{"compound": "ordered Cd0.25Zn0.75S", "space_group": "#156", "system": "+2.4% uniaxial strain along [0001]", "method": "PBEsol0", "calculated Eg [eV]": 3.02, "experiment": "Cd0.25Zn0.75S (alloy, P63mc): band gap = 3.2 eV (film, optical absorption)"}
{"compound": "Sb2SSe2", "space_group": "#156", "system": "at 3 GPa", "method": "GW (G₀W₀@PBE)", "remark": "doubtful: the step to a band edge, which was taken from another method's bands, may not hold here", "calculated smallest direct gap [eV]": 0.388, "experiment": "Sb2SSe2 (alloy, Pnma): band gap = 1.25 eV (nanostructure, optical absorption)"}
{"compound": "HfTa3", "space_group": "#187", "method": "r2SCAN meta-GGA", "average volume per atom [A^3/atom]": 19.3}
{"compound": "ordered Mo0.5W0.5Te2", "system": "freestanding sheet", "method": "r2SCAN meta-GGA", "calculated smallest direct gap [eV]": 1.288}
{"compound": "ordered Hf0.25Zr0.75O2", "space_group": "#121", "system": "-1.6% biaxial strain in the (110) plane", "method": "GGA-PBE", "remark": "doubtful", "directional harmonic mean hole mass ⟨1/mh*⟩⁻¹ [m_0]": 1.557}
{"compound": "Mg3NAs", "space_group": "Pnma", "method": "PW91", "remark": "doubtful: it includes the strain energy of another functional's geometry", "formation energy from the elements [eV per atom]": -0.85}
{"compound": "Na2Ta2O3S3", "space_group": "#146", "method": "GGA-PBE", "formation energy from the elements [eV per atom]": -1.63}
{"compound": "SiAl7", "space_group": "#123", "method": "GGA-PBEsol", "lattice parameter a [Å]": 5.742, "c [Å]": 3.860, "mass density [g cm⁻³]": 2.831, "mean nearest-neighbour distance [Å]": 2.794}
{"compound": "rutile SnO2", "space_group": "#136", "system": "+3% biaxial strain in the (001) plane, other dimensions held", "method": "PET-OMat-S (machine-learned potential)", "remark": "without LO-TO splitting", "highest phonon wavenumber at q = 0 (without LO–TO splitting) [cm-1]": 636, "experiment": "unstrained SnO2 (P42/mnm): highest zone-centre phonon = 781 cm⁻¹ (Raman)"}
{"compound": "rhombohedral Al4C3", "space_group": "#166", "system": "+3.6% biaxial strain in the (11-20) plane", "method": "GGA-PBEsol", "calculated smallest direct gap [eV]": 1.515}
{"compound": "WSeTe", "space_group": "#186", "method": "r²SCAN+D3(BJ)", "mass density [g cm⁻³]": 9.467, "mean nearest-neighbour distance [Å]": 2.601, "lattice parameter a [Å]": 3.414, "c [Å]": 13.57, "mean W-site bond distance (CN = 6) [Å]": 2.628}
{"compound": "ScMnSe3", "space_group": "#12", "method": "HSE06 hybrid DFT", "magnetic moment per atom [μ_B/atom]": 0.00}